Calculated properties

compound	space group	case	functional	remark	V/N [Å3/atom]	measured
Be3CdO4	I-42m	-	r²SCAN	-	8.7	-
NaMg4Sc	F-43m	-	SevenNet-0 (machine-learned potential)	-	25.5	-
IrPt3Ge2Si2	Pm	+3% biaxial strain in the (001) plane	GGA-PBE	-	16.3	-
MnFeCo3Pd3	P4mm	+1.6% biaxial strain in the (001) plane	GGA-PBE	-	13.4	-
CdZnSeTe	Pmm2	(001) biaxial strain, ε = -2%	Stillinger-Weber (force field)	-	27.5	-
AuNi2	I4/mmm	FM	GGA-PBEsol	-	12.6	-
Ni3AuCu2Sn2	Pm	(001) biaxial strain, ε = +1.2%	GGA-PBEsol	-	14.0	-
TiVO4	P-421m	-	SevenNet-l3i5 (machine-learned potential)	-	10.5	-
L21 Ni2MnIn	-	-	LDA	-	12.7	volume 14.01 Å³/atom (diffraction)
VMoN2	R-3m	-	GGA-PBE	doubtful	9.5	-
HfPtSi	Pnma	-	GGA-PBE	-	16.3	volume 15.91 Å³/atom (diffraction)
KLaTi2O6	I-42m	-	MACE-MPA-0 (machine-learned potential)	-	12.1	-
TiWC2	P4/mmm	-	SevenNet-0 (machine-learned potential)	-	10.3	-
GeSi2N4	Imma	(001) biaxial strain, ε = -0.8%	GGA-PBEsol	-	8.8	-
InGaAlAs3	Cm	-	PBE+D3(BJ)	-	24.7	-
zinc-blende gallium(III) arsenide	-	(001) biaxial strain, ε = +1.5%	PET-OMat-S (machine-learned potential)	-	24.2	unstrained GaAs (F-43m): volume 22.59 Å³/atom (diffraction)
CdPtH6	R-3	-	SevenNet-l3i5 (machine-learned potential)	-	10.4	-
Zr2TiVSi4	Pmm2	P = 3 GPa	GGA-PBEsol	-	15.5	-
Ge3Si5	Amm2	uniaxially strained by -0.8% along [010]	LDA	-	20.5	-
AlBAs2	P-6m2	-	r²SCAN+D3(BJ)	doubtful: it relaxed to a cell whose proportions differ from the given one's by over 8%	23.0	-
CrMoB8	C2/m	(010) biaxial strain, ε = +1%	PET-OMat-S (machine-learned potential)	-	8.1	-
TaNbMo2S8	Pm	uniaxially strained by -2.4% along [010]	GFN1-xTB (tight binding)	-	16.3	-
chromium monoboride	Cmcm	uniaxially strained by +2% along [010]	PET-OMat-S (machine-learned potential)	-	8.4	unstrained CrB (Cmcm): volume 8.55 Å³/atom (diffraction)
TiMo4	R-3m	P = 6 GPa	r²SCAN	-	15.8	-
Pb4MgSnTe6	P-3m1	-	GGA-PBE	-	33.5	-
alpha-Fe2O3	R-3c	spins alternating (10-10) planes	GGA-PBEsol	-	9.6	Fe2O3 (R-3c): volume 10.06 Å³/atom (diffraction)
Ag5NiSn2	Pmm2	uniaxially strained by +0.8% along [001]	LDA	-	16.7	-
Ga4Se3S	P3m1	(0001) biaxial strain, ε = -1.5%	rev-vdW-DF2	-	23.6	-
CrMoN2	P3m1	(0001) biaxial strain, ε = -1%	PET-OMat-S (machine-learned potential)	-	9.0	-
Hg3SeTe2	P-3m1	P = 1 GPa	CHGNet 0.3.0 (machine-learned potential)	-	27.2	-
CsCdF3	Pm-3m	-	PET-OMat-S+D3(BJ) (machine-learned potential)	-	18.6	-
InCu2AuSn2	I4mm	-	GGA-PBEsol	-	19.1	-